At the r2SCAN+D3(BJ) level, AsPN₂F₄ [Cm] shows a cell volume per atom of 14 Å³ per atom.
According to r2SCAN, CuYSi [P6₃/mmc] has a cell volume per atom of 19 Å³ per atom. In the lab, it shows a volume of 18.49 Å³/atom (diffraction).